Calculated properties

Cu4KAsS4 (space group P21, monoclinic)
functional: AM05
lattice constant a: 6.458 Å
lattice constant b: 6.334 Å
lattice constant c: 9.483 Å
cell angle β: 102.57 degrees

fluorite-type SrCl2 (space group Fm-3m)
functional: r2SCAN meta-GGA
remark: of the electrons alone, at long wavelengths
refractive index: 1.66
birefringence: 0.000
experiment: refractive index = 1.6

scheelite-type WEuO4
functional: r2SCAN0
spin moment of Eu: 6.83 μB
spin moment of W: 0.01 μB

GdRh2 (space group Fd-3m)
functional: r2SCAN+rVV10
lattice constant a: 7.492 Å
experiment: a = 7.514 Å (C15 Cu2Mg type)

skutterudite RhSb3
functional: vdW-DF3-opt2
lattice constant a: 9.327 Å
experiment: a = 9.232 Å (CoAs3 type)

demicheleite-(I) (BiSI)
functional: r2SCANh
calculated least direct gap: 2.70 eV
experiment: smallest direct gap = 1.63 eV (room-temperature photoluminescence peak)

rock-salt CoO
functional: DFT-LDA
remark: the mean of the levels into which its lower symmetry splits it
TO phonon at Γ: 373 cm⁻¹
experiment: zone-centre TO phonon = 349 cm⁻¹ (infrared)

antimonselite (Sb2Se3)
functional: OFR2
remark: without LO-TO splitting
highest zone-center phonon: 225 cm⁻¹
experiment: highest zone-centre phonon = 213 cm⁻¹ (at 300 K, by Raman spectroscopy, on a single crystal)

ThBa3Se7 (space group Imm2, orthorhombic)
functional: r2SCAN0
lattice constant a: 5.842 Å
lattice constant b: 12.546 Å
lattice constant c: 9.594 Å

cubic TaKO3
functional: HSEsol
volume: 12.4 Å³ per atom
experiment: volume = 12.69 Å³/atom (298 K, diffraction)

hexagonal La2O2S (space group P-3m1, trigonal)
functional: DFT (PBE)
formation energy: -3.16 eV per atom
experiment: formation enthalpy = -1724 kJ/mol, or -3.573 eV/atom (powder, average of compiled experimental values)

Ti2AlN (space group P63/mmc)
functional: BLYP
elastic constant C33: 259 GPa
elastic constant C44: 112 GPa
elastic constant C66: 108 GPa

perovskite MnGdO3
functional: RPBE
magnetic moment: 0.60 μB per atom

double perovskite NbAlSr2O6
functional: BLYP
remark: of the electrons alone, at long wavelengths
refractive index: 2.12
birefringence: 0.000

hexagonal La2O3
functional: HSE06 hybrid DFT
lattice constant a: 3.920 Å
lattice constant c: 6.138 Å
experiment: a = 3.938 Å

antifluorite K2O
functional: r2SCAN meta-GGA
calculated least direct gap: 2.78 eV